PET-OMat-S (machine-learned potential) gives tetragonal Ca4ZnO5 (space group I4/mmm) (+0.8% uniaxial strain along [001]) a volume of 14 Å³ per atom.
PW91 predicts that a two-dimensional structure of SnSe (-2% biaxial strain in its plane) has an electron affinity of 3.5 eV.
LDA gives trigonal Ga2AlP3 (space group P3m1) (-2% uniaxial strain along [0001]) an energy relative to the unstrained cell of 4.076 meV/atom and a uniaxial stress, positive in tension of -3.189 GPa.
PBEsol gives tetragonal RuFe2Pt (space group P4/mmm) (+0.8% uniaxial strain along [110]) a mean transverse strain of -0.200 %.
LDA predicts that rhombohedral MgZn4S5 (space group R3m) (at 4 GPa) has a hole mass (harmonic mean over directions) of 0.439 m_e.
LDA predicts that CaZn5 (space group P6/mmm) has a volume of 15 Å³ per atom.
vdW-DF-C09 predicts that orthorhombic KLaZr2O6 (space group Imm2) (remark: doubtful) has a hole mass (harmonic mean over directions) of 4.517 m_e.
PET-OMAD-S (machine-learned potential) gives SrAg2Al2 (space group I4/mmm) a lowest optical phonon at the zone centre (negative if imaginary) of 64.07 cm⁻¹.
WC gives wurtzite MgO (space group P6_3mc) (on the lattice of ZnO) a mean electron mass of 0.34 electron masses.
LDA (VWN) gives monoclinic Zr2TiTaSi8 (space group P2) a density of states within about 0.4 eV of the Fermi level of 0.260 states/eV per atom.
LAK gives hexagonal TaWTe4 (space group P-6m2) a density of states within about 0.2 eV of the Fermi level of 0.439 states/eV per atom.
r²SCAN gives monoclinic BaSrHfZrO6 (space group P2/m) (at 8 GPa) a lattice constant a of 5.759 Å, a lattice constant b of 4.131 Å, a lattice constant c of 5.762 Å, a density of 7.156 g/cm³, a mean distance to the nearest neighbour of 2.182 Å and a shortest distance from O to its first shell of neighbours of 2.044 Å.
PBE gives trigonal CdZn3S2Se2 (space group P3m1) (on the lattice of MgZn3S2Se2) a calculated smallest direct gap of 0.820 eV.
PBEsol gives tetragonal Li5AgO2S (space group P4/mmm) (-0.75% uniaxial strain along [100]) a volume of 13 Å³ per atom.
PBEsol predicts that monoclinic KLiNb2O6 (space group C2) (+0.8% biaxial strain in the (001) plane) (remark: doubtful) has a mean electron mass of 4.32 electron masses.
Experimentally, ZnSe (F-43m) has a volume of 22.55 Å³/atom (diffraction). vdW-DF-cx gives ZnSe a volume of 23 Å³ per atom.
MACE-MPA-0 (machine-learned potential) predicts that IrO2 (space group P42/mnm) has a bulk modulus of 256 GPa.
PBEsol predicts that tetragonal HfZr2NbO8 (space group P-4m2) (-3% biaxial strain in the (110) plane, other dimensions held) (remark: doubtful) has a density of states within about 0.4 eV of the Fermi level of 0.250 states/eV per atom.
PBE gives MgZn2O3 (space group P3m1) (+0.75% biaxial strain in the (0001) plane) a volume of 12 Å³ per atom.
PBEsol predicts that orthorhombic WNbSiGe (space group Pmm2) has an energy of formation of -0.2 eV per atom.
LDA gives trigonal Sc2InN3 (space group P-3m1) (+2% uniaxial strain along [0001]) a hole mass (harmonic mean over directions) of 0.398 m_e, an energy relative to the unstrained cell of 4.789 meV/atom and a uniaxial stress, positive in tension of 7.215 GPa.
Experimentally, LiAsSe2 (Cc) has a volume of 21.74 Å³/atom (100 K, diffraction). PET-MAD-S 1.6 (machine-learned potential) gives tetragonal LiAsSe2 (space group P4/mmm) a volume of 20 Å³ per atom.
r²SCAN predicts that trigonal ZnHgSeTe (space group P3m1) has a volume of 29 Å³ per atom.
PBE+U predicts that monoclinic EuNiIn4 (space group P2_1/m) has a net moment of 0.0 μB per atom.